Simulation summary

* titanium dioxide (P3₁21, #152), +1.6% uniaxial strain along [1-100]: DFT (PBEsol) theoretical min. direct gap 3.458 eV; vs observed: unstrained TiO2 (anatase, I41/amd): smallest direct gap 3.5 eV
* GaInSe₂, freestanding sheet, -0.75% biaxial strain in its plane: hybrid DFT (HSE06) theoretical min. direct gap 2.472 eV
* PbCl2 (Fm-3m), -3% uniaxial strain along [110]: DFT (PBEsol) theoretical min. direct gap 3.836 eV; vs observed: unstrained PbCl2 (orthorhombic, Pnma): band gap 4.86 eV (5 K, from n=1 and n=2 excitons, assumed hydrogenic, exciton series)
* SnCdGe2N4 (Cm): HSE06@PBE theoretical min. direct gap 1.675 eV
* Si3Ge2C3 (Cmm2), +0.75% biaxial strain in the (001) plane: hybrid DFT (HSE06) theoretical min. direct gap 0.425 eV
* Ga₂SSe (P6₃mc, #186), -1.5% biaxial strain in the (0001) plane: HSE06@PBE theoretical min. direct gap 2.516 eV
* tantala (Pmmn, #59), +1.5% uniaxial strain along [010], other dimensions held: HSE06@PBE theoretical min. direct gap 4.642 eV; vs observed: unstrained Ta2O5 (Amm2): band gap 4.0 eV (powder, diffuse reflectance)
* SSeZn₂ (P3m1, #156): GW (G₀W₀@PBEsol) theoretical min. direct gap 2.508 eV
* perite (BiClO₂Pb), +2.25% shear strain between [010] and [001]: hybrid DFT (HSE06) theoretical min. direct gap 3.108 eV; vs observed: BiClO2Pb (Cmcm): optical gap 2.45 eV (at an unstated temperature, by diffuse reflectance, on a powder)
* SnSSe (P63mc): r2SCAN+D3(BJ) theoretical min. direct gap 1.379 eV
* marcasite-type iron diselenide (Pnnm, #58): DFT (r2SCAN) theoretical min. direct gap 1.268 eV
* AlO₆Y₃ (R3, #146), -3.6% uniaxial strain along [11-20]: HSE06@PBE theoretical min. direct gap 6.650 eV